Calculated properties

- ordered BiSbSe$_{1.5}$Te$_{0.25}$S$_{1.25}$ [Pm, #6]: r2SCAN+D3(BJ) (remark: doubtful: it includes the strain energy of another functional's geometry) mixing energy relative to Bi$_{2}$Sb$_{2}$Se$_{3}$Te$_{3}$ and Bi$_{2}$Sb$_{2}$Se$_{3}$S$_{3}$ in the R3m structure 7.467 meV atom⁻¹
- Ti [P6/mmm], (10-10) surface, 10.6 Å film: MEAM (force field) surface formation energy 2.8 J m⁻² [measured: Ti (phase not stated): mean surface energy = 1.69 J/m² (solid-vapor, at the melting point)]
- zinc blende InN: r2SCAN incompressibility 140 GPa [measured: InN (wurtzite, P63mc): bulk modulus = 125 GPa (X-ray diffraction)]
- C3Si7 [Imm2]: PET-OMAD-S (machine-learned potential) formation enthalpy 0.1 eV per atom
- Li5Cl3Br2 [R-3m], (11-20) surface, 5.4 Å film: PBE (remark: doubtful: it includes the strain energy of another functional's geometry) surface formation energy 0.3 J m⁻²
- ordered Zn$_{0.5}$Cd$_{0.5}$In$_{2}$S$_{4}$ [F$\bar{4}$3m, #216]: LDA (remark: doubtful: it includes the strain energy of another functional's geometry) mixing energy relative to ZnIn$_{2}$S$_{4}$ and CdIn$_{2}$S$_{4}$ in the Fd$\bar{3}$m structure 6.786 meV atom⁻¹
- SrCu$_{2}$S$_{2}$ [I4/mmm, #139]: r2SCAN+D3(BJ)-ATM formation enthalpy -1.1 eV per atom
- TaCo$_{2}$Cu [P3m1, #156], (11$\bar{2}$0) face, 8.0 Å film: PBEsol average nearest-neighbor distance ⟨d$_{NN}$⟩ 2.379 angstrom, geometric slab thickness excluding atomic radii 6.633 angstrom, min. internuclear distance 2.246 angstrom
- rhombohedral GeSe, 2D sheet, 1 layer: optB88-vdW (remark: doubtful) ionisation energy 6.2 eV [measured: GeSe (orthorhombic (GeS-type, Pnma)): ionisation energy = 5.47 eV (photoemission)]
- PtZnSn$_{2}$ [P$\bar{3}$m1, #164], (10$\bar{1}$0) face, 15.2 Å film: PBEsol electronic DOS in a window of about ±0.2 eV centered on the Fermi energy 0.422 states/eV per atom
- ordered HgSe$_{0.5}$S$_{0.5}$ [P$\bar{4}$m2, #115]: PBEsol0 theoretical VBM–CBM gap 0.8 eV
- TiO$_{2}$ [P3$_{1}$21, #152]: HSE06 theoretical VBM–CBM gap 5.1 eV [measured: TiO2 (phase not stated): band gap = 3.0 eV (298 K)]
- IrPtSi$_{2}$ [P2$_{1}$/m, #11], (0 1 0) face, 7.1 Å film: r2SCAN WF 4.9 eV
- ordered Cd$_{0.5}$Hg$_{0.5}$S, slab model of the (11$\bar{2}$0) surface, about 8 Å thick: PBEsol ionisation energy 5.9 eV
- Sn4S4Te3Se [P3m1], sheet, 1 layer: PBEsol+D3 formation enthalpy -0.2 eV per atom
- α-Cr, (0 0 1) face, 8.5 Å film: LDA (remark: doubtful: it includes the strain energy of another functional's geometry) surface formation energy 4.3 J m⁻² [measured: Cr (bcc, Im-3m): mean surface energy = 2.2 J/m²]
- LaYO$_{3}$ [P3m1, #156], (11$\bar{2}$0) face, 5.7 Å film: PBEsol theoretical VBM–CBM gap 2.6 eV
- PbTiTe$_{3}$ [R3m, #160], 2D sheet, 2 layers: LDA electronic DOS in a window of about ±0.2 eV centered on the Fermi energy 0.586 states/eV per atom
- CoPdNi [P3m1], (11-20) surface, 6.5 Å film: r2SCAN electronic DOS in a window of about ±0.2 eV centered on the Fermi energy 0.735 states/eV per atom, spin polarization near the Fermi level -63.37 %, largest local magnetic moment (spin contribution) 2.170 μ_B
- Ge$_{2}$PBr, 2D sheet: HSE06@PBE EA 4.0 eV
- WN [P6$_{3}$mc, #186]: PBE electronic DOS in a window of about ±0.4 eV centered on the Fermi energy 0.681 states/eV per atom
- AgFeGa$_{4}$Se$_{8}$ [P1, #1], Br$_{Se}$ center (site 2 of 4), 1 in 16: PBE electronic DOS in a window of about ±0.4 eV centered on the Fermi energy 0.276 states/eV per atom, spin polarization near the Fermi level -27.01 %, net magnetic moment of the simulation cell (spin only) 8.705 μ_B, largest local magnetic moment (spin contribution) 3.256 μ_B
- ordered SnGe$_{0.5}$Si$_{1.5}$N$_{4}$ [Imm2, #44]: PBE a-axis length 5.895 angstrom, length of lattice vector b 5.947 angstrom, lattice parameter c 8.322 angstrom
- ordered GaSe$_{0.875}$S$_{0.125}$ [P3m1, #156], S$_{Ga}^{0}$ center (site 8 of 8), 48-atom cell, from the pure elements: PET-OMat-S+D3(BJ) (machine-learned potential) defect formation enthalpy ΔH$_{f}$ 2.1 eV
- W$_{3}$GeSi$_{5}$ [Imm2, #44]: PBE V/N 14 Å³/atom
- zinc blende Si$_{0.5}$Ge$_{0.5}$ [F$\bar{4}$3m, #216]: PET-MAD-S 1.6 (machine-learned potential) V/N 21 Å³/atom
- CdZnTe2 [P3m1], (11-20) surface, 6.8 Å film: HSE06@PBE theoretical smallest valence-to-conduction band gap at the same k-point 2.579 eV
- B2 CsI, (1 1 0) face, 15.9 Å film: LDA EA 1.8 eV [measured: CsI (Pm-3m): electron affinity = 0.1 eV]
- Ba$_{2}$N [R$\bar{3}$m, #166], (11$\bar{2}$0) face, 3.9 Å film: LDA (remark: doubtful) electronic DOS in a window of about ±0.2 eV centered on the Fermi energy 0.269 states/eV per atom
- rock-salt BaO [Fm-3m], neutral Ba vacancy, 32-atom cell: r2SCAN average outward relaxation of the first-neighbor shell around the defect 0.265 angstrom, largest displacement of a host atom 0.265 angstrom
- Ba$_{3}$ZrTi$_{2}$O$_{9}$ [Cmm2, #35]: PBEsol theoretical largest spacing between adjacent energy levels near the Fermi level 2.163 eV, theoretical energy gap between occupied and unoccupied states 2.163 eV
- Be2Zn3S2Te3 [Cm]: revPBE hole effective mass (harmonic mean over directions) 0.289 m_0